First-principles data

DFT-PBEsol gives double perovskite Cs2NaYCl6 a length of lattice vector a of 10.66 Å, a density of 3.240 g/cm3 and a mean nearest-neighbour (NN) spacing of 2.848 Å. In the lab, Cs2NaYCl6 (Fm-3m) shows a = 10.732 Å (X-ray powder diffraction). PET-OMat-S (machine-learned potential) predicts that Al2PAs (space group R3m) (-1.5% biaxial strain in the (0001) plane) has an elastic strain energy of 5.238 meV per atom and an average in-plane stress (σxx + σyy)/2 (tensile > 0) of -2.600 GPa.